Calculated properties

Within PBE, ordered Cd0.5Zn0.5Te in R3m (+2% (0001) biaxial strain, out-of-plane dimension fixed) is found to have a harmonic mean of the directional hole effective masses of 0.173 m_e, an E_strain of 6.771 meV per atom and an average in-plane stress (σ_xx + σ_yy)/2 (tensile > 0) of 1.597 GPa.

ZrWO2 in P-6 was studied in PET-OMat-S (machine-learned potential), where its lowest ω_opt(Γ) (< 0 if imaginary) equals -117.0 1/cm.

Within PBE, B20 NiSi in P2_13 ((001) plane strained biaxially by +2%) is found to have a cell volume per atom of 12 A^3/atom. In experiments on unstrained NiSi (Pnma), the volume is 12.15 Å³/atom (diffraction).

Within PBE+D3(BJ), CdCl2 in R-3m ((0001) plane strained biaxially by +4.5%) (remark: without LO-TO splitting) is found to have an ω_max(Γ) of 212 1/cm.

CdMnSSe in P3m1 (moments aligned ferromagnetically) was studied in HSE06, where its largest atomic spin magnetic moment equals 4.336 μB.

Within WC, WO3 in Pm-3m (-3% biaxial strain in the (110) plane) is found to have a calculated E_g of 0.5 eV. Measurements on unstrained WO3 (phase not stated) find a band gap of 2.8 eV (indirect, approximate).

Within PBE, AuGaSe2 in I-42m is found to have a formation energy of -0.1 eV per atom.

Within PBE, L12 Pd3Au in Pm-3m (-2% biaxial strain in the (110) plane) is found to have a cell volume per atom of 16 A^3/atom.